Formula; Space group; Case; measured; Functional; Result
MnP-type NiSi; Pnma; (100) surface, 12.8 Å film; -; PBE+D2; D(E) averaged from about 0.2 eV below to about 0.2 eV above EF 0.428 states/eV per atom
B2 ruthenium aluminide(110) surface; Pm-3m; t_film = 4.2 Å; bulk RuAl (Pm-3m): band gap = 0 eV (metallic, no gap); r2SCAN+D3(BJ)+SOC; calculated bandgap energy 0.00 eV